Computed values

With B1WC, we obtain for GaAl6NAs6 in Cm (under uniaxial strain of +2.4% in the [100] direction) a theoretical smallest direct gap of 1.064 eV.
Calculations on Ti3FePdNi3 in P4mm (lattice parameters set to Mn3FePdNi3 values) with DFT (PBEsol) yield a mean distance to the nearest neighbour of 2.491 Å and a mean distance from the Ti site to its 12 nearest neighbours of 2.609 Å.
Calculations on ordered SnS0.2Se0.6Te0.2 in I4mm (under uniaxial strain of -1% in the [001] direction) with SOGGA11 yield an energy relative to the unstrained cell of 1.724 meV/atom and a uniaxial stress, positive in tension of -1.843 GPa.
Calculations on Ir2ZnAl in P42/mmc with DFT (r2SCAN) yield a density of 14.67 g/cm³, a mean distance to the nearest neighbour of 2.589 Å, a lattice constant a of 6.002 Å and a lattice constant c of 5.993 Å.
With hybrid DFT (HSE06), we obtain for Sr2VInAl2S8 in P-42m a lattice constant a of 7.509 Å, a lattice constant c of 6.188 Å, a density of 3.100 g/cm³ and a mean distance to the nearest neighbour of 2.403 Å.
With r2SCAN+D3(BJ)-ATM+SOC, we obtain for MAX-phase V2GaC ((0001) in-plane biaxial strain of -1%) a density of states within about 0.2 eV of the Fermi level of 0.557 states/eV per atom, an energy relative to the unstrained cell of 2.523 meV/atom and a mean in-plane stress, positive in tension of -3.504 GPa.
Calculations on TaNbPdTe6 in Cm with rev-vdW-DF2 yield a density of states within about 0.2 eV of the Fermi level of 0.295 states/eV per atom.
Calculations on CoIn3 in P42/mnm (under uniaxial strain of +2.25% in the [110] direction) with DFT (PBEsol) yield a volume of 20.3 Å³/atom. Experimentally, unstrained CoIn3 (P42/mnm) has a volume of 20.70 Å³/atom (diffraction).
With GFN1-xTB (tight binding), we obtain for Ga2Al3BAs6 in Cm a volume of 20.9 Å³/atom.
Calculations on UAsS in I4/mmm with DFT (PBEsol) (remark: without LO-TO splitting) yield a highest zone-center phonon of 286 cm-1.
Calculations on MnRu3Co2 in Amm2 with DFT (PBEsol) yield a density of states within about 0.2 eV of the Fermi level of 1.123 states/eV per atom.
With MACE-MPA-0 (machine-learned potential), we obtain for ZnLa2C2 in I4/mmm a volume of 20.0 Å³/atom.